Within hybrid DFT (HSE06), AlLiTe2 (P3m1) is found to have a calculated direct band gap of 1.821 eV.

Within r²SCAN0, Rb2LaBiS4 (P2/m) is found to have a calculated direct band gap of 3.739 eV.

Experimentally, Ga4PAs3 (alloy, F-43m) has a band gap of 1.72 eV (film, photoluminescence). Within DFT (PBEsol), Ga4PAs3 (P3m1) is found to have a calculated direct band gap of 0.644 eV.

Within hybrid DFT (HSE06), MoInO4F (C2/m) is found to have a calculated direct band gap of 5.573 eV.

Within DFT (PBEsol), RbHS (Cmcm) (at 3 GPa, started as Cmcm) is found to have a calculated direct band gap of 3.147 eV.

Within HISS, Al4Ga2N3As3 (Cm) (remark: doubtful) is found to have a calculated direct band gap of 0.755 eV.

Within RS-DDH, KRbMg3GeP4 (P2) (+2.4% uniaxial strain along [001], other dimensions held) is found to have a calculated direct band gap of 2.257 eV.

CdAgLaAs2 (P3m1) was studied in DFT (PBEsol), where its calculated direct band gap equals 0.484 eV.

Within MS0, Cd3Mg3S4Te2 (P3m1) is found to have a calculated direct band gap of 1.006 eV.

CsIF6 (R-3) was studied in mBJ, where its calculated direct band gap equals 4.800 eV.

Experiment gives SnO2 (Pbcn) a band gap of 3.74 eV (film, optical transmission). columbite-type SnO2 was studied in hybrid DFT (HSE06), where its calculated direct band gap equals 3.140 eV.

KZnP (P63/mmc) was studied in DFT (PBEsol), where its calculated direct band gap equals 0.959 eV.